EAM (force field) predicts that PtNi [Pmmn] has a volume of 13 Å³/atom.
HISS predicts that HfVSe2Te2 [Cm] has a computed VBM–CBM gap of 0.0 eV.
PET-OMat-S (machine-learned potential) predicts that V10CuAu [C2/m] (+4.5% shear strain between [010] and [100]) has a ΔE vs. the undeformed cell of 5.540 meV atom⁻¹ and a tangential stress of 2.898 GPa.
RPA@r²SCAN gives CSe2TaV [P3m1, No. 156] a formation energy per atom of -0.8 eV/atom.
MACE-MPA-0+D3(BJ) (machine-learned potential) predicts that Cd2GaLiSe4 [I-42m, No. 121] has a formation energy per atom of -0.8 eV/atom.
HSE06 predicts that Au3Ca2Ga4Ni [P-4m2, No. 115] has a formation energy per atom of -0.5 eV/atom.
LDA predicts that GaHgIr2 [P42/mmc, No. 131] (remark: doubtful: it includes the strain energy of another functional's geometry) has a formation energy per atom of -0.1 eV/atom.
r²SCAN+D3(BJ) predicts that α-tetrathiafulvalene (C6H4S4) (under 1 GPa pressure) has a computed lowest direct bandgap of 1.278 eV.
r2SCAN gives Ba2Ir3O8 [C2/m, No. 12] ((001) biaxial strain, ε = +1.2%) a ΔE vs. the undeformed cell of 1.865 meV atom⁻¹ and a ⟨σ_∥⟩ (tension positive) of 1.848 GPa.
HSE06 gives Co3CuMoTa [R3m, No. 160] an electronic DOS in a window of about ±0.2 eV centered on the Fermi energy of 0.505 states/eV per atom, a near-E_F spin polarization of -21.23 % and a largest single-site spin moment (m_max) of 2.158 μB.
SevenNet-0 (machine-learned potential) predicts that As2Mg2PSbSi2 [P1, No. 1] has a modulus of rigidity (Hill average) of 16.84 GPa, a Hill-averaged Young's modulus of 45.91 GPa, a Poisson's ratio (Hill) of 0.363, a polycrystalline longitudinal sound velocity of 4.778 km/s, a S-wave velocity of the polycrystalline material of 2.215 km/s and a Debye temperature Θ_D from the average sound velocity of 255.3 K.
PBEsol gives hexagonal lithium peroxide (relaxed from P63/mmc) an elastic constant C33 of 181.4 GPa, an elastic constant C44 of 39.04 GPa, a Poisson's ratio (Hill) of 0.222, a polycrystalline longitudinal sound velocity of 7.944 km/s, a S-wave velocity of the polycrystalline material of 4.750 km/s and a Debye temperature Θ_D from the average sound velocity of 782.8 K.
r²SCAN+D3(BJ) gives C10H2F4O2S [P-1] (at 4 GPa) a volume of 10 Å³/atom. In the lab, C10H2F4O2S (P-1) at ambient pressure shows a volume of 11.88 Å³/atom (120 K, diffraction).
r2SCAN gives Zr2MoSi2 [P4/mbm] (+1.8% shear strain between [110] and [001]) an electronic DOS in a window of about ±0.2 eV centered on the Fermi energy of 0.340 states/eV per atom, a ΔE vs. the undeformed cell of 2.400 meV atom⁻¹ and a tangential stress of 2.486 GPa.
PBEsol gives rutile MgF2 [P42/mnm] (+3% biaxial strain in the (110) plane) a ΔE vs. the undeformed cell of 13.96 meV atom⁻¹ and a ⟨σ_∥⟩ (tension positive) of 6.376 GPa.
PBEsol predicts that lithium aluminum selenide (LiAlSe2) [Aem2, No. 39] has a lowest photon energy hν with α ≥ 10 μm⁻¹ of 3.436 eV, an optical reflectivity at a wavelength of 589 nm of 20.37 %, an index of refraction at 589 nm of 2.645, an extinction coefficient κ (λ = 589 nm) of 0.015, an index of refraction at 193 nm of 2.204 and an extinction coefficient κ (λ = 193 nm) of 1.938.
r2SCAN gives CaPb2Te3 [Immm, No. 71] (-1% uniaxial strain parallel to [010]) a volume of 34 Å³/atom.
PBEsol+SOC gives Fe2MgO9Sr3 [P-3m1, No. 164] ((0001) biaxial strain, ε = -4.5%) a largest single-site spin moment (m_max) of 2.147 μB and a maximum on-site orbital magnetic moment (absolute value) of 0.002 μB.
r2SCAN predicts that RuZr2N [Immm] (on the lattice of TiZr2N) has a mean NN distance of 2.135 angstrom and an average distance from the Ru site to its 2 nearest neighbors of 2.045 angstrom.
HSE06 gives HgPbSe2 [P4/mmm, No. 123] (remark: doubtful: it includes the strain energy of another functional's geometry) a formation energy per atom of 0.0 eV/atom.
PET-OMat-S (machine-learned potential) predicts that Cd3Zn2STe4 [Cm] has a lowest optical-branch frequency at the BZ center (negative for an imaginary mode) of 31.67 1/cm.
rev-vdW-DF2 gives Bi2SSe2 [R3m, No. 160] a bulk modulus of 36 GPa.
r2SCAN predicts that CoCu11 [C2/m, No. 12] has a shortest Co nearest-neighbour distance of 2.530 angstrom and a distance from Co to its farthest first-shell neighbor of 2.538 angstrom.
r2SCAN gives Zr6C3N [C2] a volume of 15 Å³/atom.
HSE06 gives Cd3SSe3Zn [P3m1, No. 156] (+1.5% uniaxial strain parallel to [1-100]) a volume of 27 Å³/atom.
r2SCAN gives AgAl4Au3O8 [Imm2, No. 44] a volume of 11 Å³/atom.
HSE06+D3(BJ) predicts that CrO8SSe [Cm, No. 8] has a magnetic moment of 0.2 μB/atom.
r2SCAN gives In7Pb5 [Pmm2] (+0.75% biaxial strain in the (001) plane) (remark: doubtful) a ΔE vs. the undeformed cell of 0.472 meV atom⁻¹.
PBEsol predicts that Ge2Pt2Y [P4/nmm, No. 129] (under 3 GPa pressure) has a lowest optical-branch frequency at the BZ center (negative for an imaginary mode) of 53.37 1/cm.
HSE06 gives Mo3SSe7Sn [P3m1, No. 156] (remark: doubtful: it includes the strain energy of another functional's geometry) a formation energy per atom of -0.5 eV/atom.
SCAN+rVV10 predicts that In4PdPt3 [Im-3m, No. 229] (+1.5% uniaxial deformation along [110], cell otherwise fixed) has an electronic DOS in a window of about ±0.2 eV centered on the Fermi energy of 0.326 states/eV per atom.
r2SCAN gives Fe5Ga [P-3m1, No. 164] an electronic DOS in a window of about ±0.2 eV centered on the Fermi energy of 0.401 states/eV per atom, a near-E_F spin polarization of -19.10 % and a largest single-site spin moment (m_max) of 2.781 μB.